Computed values

Q: What does RPBE give for trigonal Cs3Bi2Br9 (cesium bismuth bromide) in P-3m1, no. 164?
A: The heat of formation is -1.3 eV atom⁻¹.

Q: What does vdW-DF-cx give for HoMnO3 in P63cm?
A: The heat of formation is -2.8 eV atom⁻¹.

Task: estimate the HSE06+D3 result for rhombohedral Zn2In2S5 in R3m, no. 160.
Answer: heat of formation -0.8 eV atom⁻¹

Task: estimate the AM05 result for tetragonal Pt2Si (diplatinum silicide) in I4/mmm, no. 139.
Answer: heat of formation -0.8 eV atom⁻¹
In the lab, it shows a formation enthalpy of -190 kJ/mol (298.15 K, calorimetry).

Task: estimate the r2SCAN+D3 result for K4Nb6O17 in Pna21.
Answer: heat of formation -2.8 eV atom⁻¹

Q: What does AM05 give for orthorhombic GdSi (gadolinium monosilicide) in Pnma, no. 62?
A: The heat of formation is -0.9 eV atom⁻¹.

Q: What does r2SCAN+D4 give for CuSiO3·H2O dioptase?
A: The heat of formation is -1.7 eV atom⁻¹.
Experiment gives it a formation enthalpy of -324.8 kcal/mol for CuSiO3(H2O), or -1.761 eV/atom (dioptase).

Task: estimate the r2SCAN+D3 result for triclinic BaPd(IO3)4 in P1, no. 1.
Answer: heat of formation -0.8 eV atom⁻¹